Simulation summary

Experimentally, WMoSe4 (alloy, P63/mmc) has a smallest direct gap of 1.56 eV (optical absorption at room temperature). Calculations on WMoSe$_4$ (P$\bar{6}$m2) with hybrid DFT (HSE06) yield a calculated E$_g$^dir of 1.834 eV.
With HSE06@PBE, we obtain for Al3InP4 (Amm2) a calculated E$_g$^dir of 2.204 eV.
In the lab, Mo2Se3Te (alloy, P63/mmc) shows an optical gap of 1.42 eV (1 layer, photoluminescence peak). Calculations on Mo2Se3Te (P3m1) (-0.75% uniaxial strain along [0001]) with GW (G0W0 from PBE) yield a calculated E$_g$^dir of 1.435 eV.
With rSCAN, we obtain for Sc2GaAl3N6 (P3m1) a calculated E$_g$^dir of 2.341 eV.
Calculations on SiGe (P$\bar{3}$m1) with HSE03 yield a calculated E$_g$^dir of 1.118 eV.
Measurements on Ba2ScTaO6 (Fm-3m) find a band gap of 4.66 eV (powder, diffuse reflectance). Calculations on Ba$_2$ScTaO$_6$ (P4/mmm) with GW (G0W0 from PBE) yield a calculated E$_g$^dir of 2.575 eV.
In experiments on SrTe (Fm-3m), the smallest direct gap is 3.6 eV (optical spectroscopy). With GW (G0W0 from PBE), we obtain for rocksalt SrTe a calculated E$_g$^dir of 3.718 eV.
Experimentally, SiO2 (P42/mnm) has an optical gap of 8.75 eV (single crystal, 290 K, optical absorption threshold). With DFT-PBEsol, we obtain for low cristobalite (SiO$_2$) a calculated E$_g$^dir of 5.552 eV.
Calculations on AlB$_3$N$_4$ (P$\bar{4}$3m) with DFT (LDA) yield a calculated E$_g$^dir of 3.535 eV.
Calculations on Al4As3Sb (Amm2) with DFT (r2SCAN) yield a calculated E$_g$^dir of 1.170 eV.
Calculations on Ga$_2$AlP$_3$ (Cmc2$_1$) (+1.6% isotropic strain within the (100) plane) with DFT-PBEsol yield a calculated E$_g$^dir of 1.526 eV.
With HSE06@PBE, we obtain for ZrSiC2 (P3m1) (+3% uniaxial strain along [1-100], other dimensions held) a calculated E$_g$^dir of 1.450 eV.
With HSE06@PBE, we obtain for Mo4SSeTe6 (Pm, No. 6) (+0.5% axial strain in the [010] direction) a calculated E$_g$^dir of 1.129 eV.
Calculations on Ba$_3$SrZr$_2$O$_8$ (Amm2) (uniaxial strain ε = +3% along [001]) with HSE06@PBE yield a calculated E$_g$^dir of 5.167 eV.
Calculations on SnSi$_5$C$_6$ (P3m1) (at 1.5 GPa) with DFT-PBEsol yield a calculated E$_g$^dir of 2.279 eV.
Experiment gives CdTe (P63mc) a band gap of 1.47 eV (film, UV-Vis absorption). Calculations on wurtzite CdTe (P63mc) (+3% biaxial strain in the (0001) plane) with HSE06@PBE yield a calculated E$_g$^dir of 1.090 eV.
Calculations on PbSnO$_2$ (P4mm) with DFT (LDA) yield a calculated E$_g$^dir of 1.665 eV.
In experiments on unstrained PdSeS (alloy, Pbca), the band gap is 0.65 eV. Calculations on PdSeS (Pca2$_1$) (+0.8% isotropic strain within the (001) plane) with HSEsol yield a calculated E$_g$^dir of 1.101 eV.
Measurements on unstrained InTe (tetragonal TlSe-type, I4/mcm) find a band gap of 0.4 eV (77 K, scanning tunnelling spectroscopy). With PBE+D3(BJ), we obtain for InTe (P63/mmc) (on the lattice of InSe) (remark: doubtful: the gap is so narrow that the bands may be crossed or inverted) a calculated E$_g$^dir of 1.170 eV.
Calculations on ScAlN2 (P3m1) with hybrid DFT (HSE06) yield a calculated E$_g$^dir of 4.494 eV.
As measured, unstrained SiC (3C, F-43m) has a smallest direct gap of 6.0 eV (298 K). Calculations on 2H-SiC (+0.75% isotropic strain within the (0001) plane) with GW (G0W0 from LDA) yield a calculated E$_g$^dir of 4.907 eV.
Calculations on ZrMoO$_5$ (Pm) (+0.5% isotropic strain within the (010) plane) with revPBE yield a calculated E$_g$^dir of 1.394 eV.
With hybrid DFT (HSE06), we obtain for Ge4SSeTe2 (Pm, No. 6) ((001) plane strained biaxially by -2.4%, remaining dimensions unchanged) a calculated E$_g$^dir of 0.957 eV.
With hybrid DFT (HSE06), we obtain for Ge$_2$SnSiO$_8$ (Pmmm) a calculated E$_g$^dir of 3.462 eV.
With DFT-PBEsol, we obtain for Pb$_2$ZrTiO$_6$ (Pmm2) (+0.5% isotropic strain within the (001) plane) a calculated E$_g$^dir of 2.286 eV.
Calculations on Sc2Ge2Se5 (P-3m1) with hybrid DFT (HSE06) yield a calculated E$_g$^dir of 1.183 eV.
Calculations on alpha-Ga4GeO8 (C2/m) with HSE06@PBE yield a calculated E$_g$^dir of 4.104 eV.
When AlSb (F-43m) is measured, the smallest direct gap is 2.2 eV (zincblende, 300 K). With GW (G0W0 from PBE), we obtain for AlSb (F$\bar{4}$3m) a calculated E$_g$^dir of 2.070 eV.
Calculations on K$_2$SnGeCl$_6$ (Pm) (-0.75% isotropic strain within the (100) plane) with PBEsol+D3(BJ) yield a calculated E$_g$^dir of 3.105 eV.
Calculations on Pb$_2$GaSbO$_6$ (P4/mmm) (uniaxial strain ε = +2.25% along [110]) with HSE06@PBE yield a calculated E$_g$^dir of 1.724 eV.
With DFT (LDA), we obtain for InScN2 (P3m1) (at 12 GPa) a calculated E$_g$^dir of 1.109 eV.
Calculations on Ce$_3$ZrO$_8$ (C2/m) (at 20 GPa) with DFT (r2SCAN) yield a calculated E$_g$^dir of 2.546 eV.